formula  space group  case  theory  remark  result  observed
ScNbB3  No. 63  -  HSE06  doubtful: it includes the strain energy of another functional's geometry  formation energy per atom -0.90 eV atom⁻¹  -
LaZnAs2  -  (100) film, thickness: approx. 8 Å, indexing: ordered cell, substitution: Cd for outermost Zn  PBEsol  -  electron work function 4.02 eV  -
SrCa5O6  C2/m  (010) surface, 10.3 Å film  PBEsol  -  electron affinity 1.39 eV  -
Al4InP2Sb3  No. 44  -  r²SCAN  -  mass density 4.061 g/cm^3; mean nearest-neighbour distance 2.492 Å; lattice parameter along the a axis 4.205 Å; cell parameter along the b axis 21.15 Å; lattice parameter c 5.978 Å; mean separation ⟨d⟩ between indium and its 4 closest neighbors 2.679 Å  -
Ru4Ni3  -  (100) film, approximately 8 Å thick, {221} in cubic notation, with iron replacing the outermost ruthenium  PBEsol  -  density of electronic states g(E) within roughly 0.2 eV on either side of the Fermi level 1.303 states/eV per atom; spin polarisation near the Fermi level -9.70 %; largest single-site spin moment (m_max) 2.819 μ_B  -
AgSnAsTe3  No. 11  -  HSE06  -  calculated widest band gap in the vicinity of the Fermi level 0.677 eV; calculated energy gap between occupied and unoccupied states 0.677 eV  -
dichromium boride  No. 140  Te_B, 1 of 8 replaced  SG4  -  density of electronic states g(E) within roughly 0.4 eV on either side of the Fermi level 0.934 states/eV per atom  -
CmO  No. 225  -  PBEsol  not the ground state  largest single-site spin moment (m_max) 6.058 μ_B  -
RhCo3Ni2  No. 156  (11-20) surface, 3.8 Å thick film  PBEsol  -  electron work function 4.60 eV  -
In2Al4N5As  No. 156  -  r²SCAN  -  lattice parameter along the a axis 3.361 Å; lattice parameter c 16.97 Å  -
La2PtNi4Sb3  No. 21  -  r²SCAN+rVV10  -  density of electronic states g(E) within roughly 0.4 eV on either side of the Fermi level 0.703 states/eV per atom  -
Zr2TiIr2In3  Amm2  Ta substituting for Zr, 1 in 6  PBEsol  doubtful  substitutional energy 1.22 eV  -
zinc telluride  No. 136  (100) surface, 14.8 Å thick film  r²SCAN+SOC  -  calculated band gap 1.84 eV  bulk ZnTe (F-43m): band gap 2.26 eV
elemental sulfur  No. 145  Li_S (site 2 of 2), 1 of 27 replaced  r²SCAN+rVV10  -  calculated widest band gap in the vicinity of the Fermi level 1.020 eV; calculated energy gap between occupied and unoccupied states 0.356 eV  undoped S (Fddd): band gap 2.6 eV (300 K)
Hf2VMo3Si3  Amm2  -  r²SCAN  -  formation energy per atom -0.55 eV atom⁻¹  -
Fe2Ge  I4/mmm  -  HSE06  -  density of electronic states g(E) within roughly 0.2 eV on either side of the Fermi level 0.309 states/eV per atom; spin polarisation near the Fermi level -24.60 %; largest single-site spin moment (m_max) 3.013 μ_B  -
In2AlGa3Te5Se  No. 8  -  MS-B86bl  -  CBM effective mass 0.22 mₑ  -
Al8AsP3Sb4  No. 5  -  rSCAN  -  harmonic average of the effective mass of holes over crystal directions 0.309 mₑ  -
FePd3  No. 139  Ni_Fe, 1 of 8 replaced  MACE-MPA-0 (machine-learned potential)  -  substitutional energy 0.47 eV  -
Co7Pd4Ni3  No. 156  -  PBEsol  -  c13 138.7 GPa; c33 374.4 GPa; c44 61.55 GPa; largest single-site spin moment (m_max) 1.841 μ_B; Hill-averaged Poisson ratio 0.331  -
Ba6Ni2SiO7  No. 1  distant dopant pair  r²SCAN  -  total magnetization of the cell 6 μ_B; largest single-site spin moment (m_max) 1.399 μ_B; E_int of the pair (< 0 for attraction) -3.568 eV  -
TiCoAl  I4mm  -  r²SCAN+SOC  -  density of electronic states g(E) within roughly 0.4 eV on either side of the Fermi level 0.892 states/eV per atom  -
Y2Ni2Ga  No. 71  -  r²SCAN  -  volume 18.4 Å³/atom  -
barium iridium trioxide  No. 186  -  MACE-MPA-0 (machine-learned potential)  -  volume 15.2 Å³/atom  BaIrO3 (Pm-3m): volume 13.79 Å³/atom (diffraction)